Computed values

formula	symmetry	experiment	functional	remark	volume [Å³/atom]
monoclinic KFeCl₃	C2/m	KFeCl3 (Pnma): volume = 23.71 Å³/atom (diffraction)	SevenNet-0 (machine-learned potential)	-	29
Zn4SSe2Te	R3m	-	r2SCAN meta-GGA	-	23
monoclinic ordered FeSi₁.₂₅Ge₀.₇₅	C2	-	HSE06 hybrid DFT	-	15
monoclinic Ga₆In₂As₇Sb	Cm	-	GGA-PBEsol	-	25
tetragonal Sr₂Pd₃ZnGa₄	P-4m2	-	HSE06 hybrid DFT	-	20
TaIrGe	F-43m	-	r²SCAN+D3(BJ)	-	18
tetragonal CrFe₄Ir₄	I4/mmm	-	MACE-MPA-0 (machine-learned potential)	-	13
rock-salt AlP	Fm-3m	-	SevenNet-0 (machine-learned potential)	-	16
BaAuO2	C2/m	-	r²SCAN+D3(BJ)-ATM	-	23
Cs2LiCdF6	Fm-3m	-	SevenNet-0 (machine-learned potential)	-	18
KCNSe	P21/c	-	r²SCAN+D3(BJ)-ATM	-	24
cubic SiO₂	Fd-3m	volume = 15.04 Å³/atom (diffraction)	r2SCAN meta-GGA	-	17
chalcopyrite ZnSnN₂	-	-	PET-OMat-S+D3(BJ) (machine-learned potential)	-	14
triclinic RbCdSbBr₃Cl₃	P1	-	optPBE-vdW	doubtful: it relaxed to a cell whose proportions differ from the given one's by over 8%	34
tetragonal AcLa₂O₄Br	P4/mmm	-	HSE06 hybrid DFT	-	21
orthorhombic TaNbCo	Fmmm	-	MACE-MPA-0 (machine-learned potential)	-	16
monoclinic ordered CdS₀.₂Te₀.₈	Cm	-	Stillinger-Weber (force field)	-	32
orthorhombic Zr₄C₂NO	Cmmm	-	HSE06 hybrid DFT	-	12
Fe2Pt3Ni4	C2/m	-	HSE06 hybrid DFT	-	13
triclinic W₂Sn₂Te₃S₅	P1	-	rVV10	doubtful: the cells may differ in a second way, such as a distortion that only some of them made, so their differences needn't come from the stated change	26
tetragonal Zr₂Ni₂GaSb	I-42d	-	HSE06 hybrid DFT	-	18
davemaoite (CaSiO₃)	Pm-3m	CaSiO3 (P-1): volume = 12.18 Å³/atom (diffraction)	MACE-MPA-0 (machine-learned potential)	-	9
monoclinic ordered WTe₁.₇₅S₀.₂₅	Pm	-	rVV10	-	26
rhombohedral HgSrO₂	R-3m	HgSrO2 (P3221): volume = 20.14 Å³/atom (diffraction)	r²SCAN+D3(BJ)	-	20
MgCd3Te2Se2	Cmm2	-	SCAN	-	31
orthorhombic Ta₂NbHfO₈	Pmmm	-	SevenNet-0 (machine-learned potential)	-	12
SnGeO3	Cmcm	-	r²SCAN+D3(BJ)	-	13
triclinic CaZrSiGeO₇	P1	-	rigid-ion Morse (force field)	-	13
CsC8	P6/mmm	-	PET-OMat-S (machine-learned potential)	-	15
monoclinic Li₄NbSnF₁₂	C2/m	-	r2SCAN meta-GGA	-	11
monoclinic YScAlInN₄	P2/m	-	PET-OMat-S+D3(BJ) (machine-learned potential)	-	12
NbMoSe4	C2/m	-	r²SCAN+D3(BJ)	-	21